Ru2Co3Si10 [R-3m], at 5 GPa / PET-OMat-S (machine-learned potential) / volume: 13 Å³/atom
Sn₃Zn₂Te₅ [R3̄m, rhombohedral], P = 4 GPa / r²SCAN / volume: 27 Å³/atom
LiCoC₄O₄ [P4̄3m, cubic] / PBEsol / volume: 17 Å³/atom
LiGeN [Pnma, orthorhombic] / r²SCAN / volume: 25 Å³/atom
SrBi₂O₆ [P3̄1m, trigonal], P = 7.5 GPa / HSE06 / volume: 15 Å³/atom; vs measured: SrBi2O6 (P-31m) at ambient pressure: volume 15.77 Å³/atom (diffraction)
C₂H₄N₂S₂ [P2₁/c, monoclinic] / PET-MAD-S 1.6+D3(BJ) (machine-learned potential) / volume: 12 Å³/atom
ZrO₂ [Pbcn, orthorhombic] / HSE06 / volume: 12 Å³/atom; vs measured: ZrO2 (P21/c): volume 11.74 Å³/atom (diffraction)
Nb₃B₂ [P4/mbm, tetragonal], uniaxial [110] strain of +3% / r²SCAN / volume: 13 Å³/atom
LaCmBr₃Cl₃ [P6̄, hexagonal], uniaxial [112̄0] strain of -1.5% / PBEsol / volume: 27 Å³/atom
Mg₄ZnCdO₆ [C2, monoclinic], uniaxial [010] strain of -1% / PET-MAD-S 1.6 (machine-learned potential) / volume: 10 Å³/atom
W₂MoCo₃ [Pmm2, orthorhombic], (010) biaxial strain, ε = -2.4% / HSE06 / volume: 13 Å³/atom
Mg₂HgZnS₄ [I4̄2m, tetragonal] / r²SCAN / volume: 23 Å³/atom
Fe₇Al [I4/mmm, tetragonal], (001) biaxial strain, ε = +3.6% / MACE-MPA-0 (machine-learned potential) / volume: 12 Å³/atom
RbNa5As2 [Immm], +1% biaxial strain in the (010) plane / PBEsol / volume: 32 Å³/atom
gamma-Ti₃O₅, uniaxial [100] strain of -1.2% / PET-MAD-S 1.6 (machine-learned potential) / volume: 11 Å³/atom; vs measured: unstrained Ti3O5 (C2/c): volume 10.68 Å³/atom (300 K, diffraction)
orthorhombic tridymite (SiO₂) [C222₁, orthorhombic] / TPSS / volume: 16 Å³/atom; vs measured: volume 15.08 Å³/atom (diffraction)
CaAg₆Ge₂ [P4/mmm, tetragonal], (001) biaxial strain, ε = -1% / SOGGA / volume: 18 Å³/atom
HfNbF6 [P4/mmm], P4/mmm order with 67% unlike pairs / PBEsol / volume: 17 Å³/atom
MnFeCo₂Pt₄ [Pmm2, orthorhombic] / SevenNet-0 (machine-learned potential) / volume: 14 Å³/atom
Ta₄CoCu₃Al₄ [Amm2, orthorhombic] / MACE-MPA-0 (machine-learned potential) / volume: 14 Å³/atom
Ta₇Pd [Pm3̄, cubic] / SevenNet-0 (machine-learned potential) / volume: 18 Å³/atom
Ti₃V₃MoCo [R3, rhombohedral] / r2SCAN+rVV10 / volume: 14 Å³/atom
Ca2Ga2O5 [Ima2], +1.2% uniaxial strain along [010] / PBEsol / volume: 12 Å³/atom
Ca₂AlCrF₁₀ [P1̄, triclinic] / r²SCAN / volume: 14 Å³/atom